Computed values

Task: estimate the WC result for SrAgBi [P-6m2, no. 187].
Answer: calculated band-gap energy 0.00 eV

Task: estimate the HSE06+D3(BJ) result for VSn4Te10 [P-3m1] (-1% uniaxial strain along [11-20]).
Answer: calculated band-gap energy 0.00 eV

Q: What does HSE06 give for SrCd2F6 [C2/m]?
A: The calculated band-gap energy is 5.77 eV.

Task: estimate the HSE06 result for Be4Zn2Se5Te [P3m1].
Answer: calculated band-gap energy 2.86 eV

Q: What does r²SCAN+D3(BJ)-ATM give for Ca6SO2Br6 [P-31m, no. 162]?
A: The calculated band-gap energy is 3.87 eV.

Q: What does PBEsol+DMFT give for Hf6CoSe2 [P-62m, no. 189] (+2.4% [1-100] uniaxial strain, lateral dimensions fixed)?
A: The calculated band-gap energy is 0.00 eV.

Task: estimate the GFN1-xTB (tight binding) result for ordered Sn0.125Ge0.8125Si0.0625 [P3m1, no. 156] ([0001]–[11-20] shear strain: +1.8%).
Answer: calculated band-gap energy 0.00 eV

Q: What does WC give for Ga2BPAs2 [Imm2, no. 44] (+3% (001) biaxial strain)?
A: The calculated band-gap energy is 0.22 eV.

Task: estimate the mBJ result for InSbP2O8 [C2/m, no. 12].
Answer: calculated band-gap energy 2.38 eV

Q: What does rVV10 give for rutile SnO2 [P42/mnm, no. 136] (+0.8% strain applied along the [110] axis)?
A: The calculated band-gap energy is 0.37 eV.
In the lab, unstrained SnO2 (P42/mnm) shows a band gap of 3.6 eV (300 K, optical).

Q: What does MS-PBEl give for Ge2H12B2N2 [P21/c, no. 14] (external pressure of 4 GPa)?
A: The calculated band-gap energy is 3.85 eV.

Q: What does HSE06 give for YCuS2 [C2/m, no. 12]?
A: The calculated band-gap energy is 2.55 eV.

Task: estimate the HSE06 result for MnTe2 [P63mc, no. 186].
Answer: calculated band-gap energy 0.00 eV

Q: What does PBEsol+DMFT give for Sr2CoH5 [I4mm, no. 107] (at the lattice parameters of Sr2IrH5)?
A: The calculated band-gap energy is 0.00 eV.

Q: What does r²SCAN give for ordered Hg0.6Zn0.4Se [R3m, no. 160]?
A: The calculated band-gap energy is 0.00 eV.

Q: What does HSE06 give for Mg4S2SeTe [P-4m2, no. 115]?
A: The calculated band-gap energy is 2.47 eV.

Q: What does MS2 give for PdTe [Fm-3m, no. 225]?
A: The calculated band-gap energy is 0.00 eV.
In the lab, PdTe (NiAs type, P63/mmc) shows a band gap of 0 eV (a metal, no gap).

Q: What does HSE06 give for Pt5ZnAl2 [Cmmm] (on the lattice of Ni5ZnAl2)?
A: The calculated band-gap energy is 0.00 eV.

Q: What does PBEsol give for Ba4Zr3O10 [I4/mmm]?
A: The calculated band-gap energy is 3.14 eV.

Task: estimate the evGW@r²SCAN result for Cd3Zn3SSe5 [P3m1, no. 156].
Answer: calculated band-gap energy 2.02 eV

Task: estimate the BEEF-vdW result for Y4AuAsSe2 [Cmmm, no. 65].
Answer: calculated band-gap energy 0.00 eV

Q: What does mBEEF give for La2FeIr4Si3 [P-4m2, no. 115] (remark: not the ground state)?
A: The calculated band-gap energy is 0.00 eV.

Q: What does WC give for BiGa2AlN4 [I-4, no. 82]?
A: The calculated band-gap energy is 0.43 eV.

Q: What does r²SCAN give for BaLuO6I [P312, no. 149]?
A: The calculated band-gap energy is 2.90 eV.

Q: What does r²SCAN0 give for Rb3ReO4 [Imm2] (+1.2% uniaxial strain along [001])?
A: The calculated band-gap energy is 4.06 eV.

Q: What does PBEsol+D3(BJ) give for C7H12Cl6N6O6 [C2] (at 1 GPa)?
A: The calculated band-gap energy is 3.92 eV.

Q: What does DD-PBE0 give for Sb2Si3S9 [P63/m, no. 176] (-2% (0001) biaxial strain)?
A: The calculated band-gap energy is 2.81 eV.

Q: What does HSE03 give for ordered AlP0.8Sb0.2 [R3m, no. 160]?
A: The calculated band-gap energy is 0.40 eV.

Task: estimate the PBEsol result for Sc5Ni [C2/m, no. 12] (external pressure of 4 GPa).
Answer: calculated band-gap energy 0.00 eV

Q: What does LDA give for Ta5Al [Cmmm]?
A: The calculated band-gap energy is 0.00 eV.

Q: What does HISS+SOC give for HfZr5GaSb2 [Amm2, no. 38]?
A: The calculated band-gap energy is 0.00 eV.

Task: estimate the GW (G₀W₀@r²SCAN) result for AuCl3 [P21/c, no. 14] (-1.5% [100] uniaxial strain, lateral dimensions fixed).
Answer: calculated band-gap energy 3.55 eV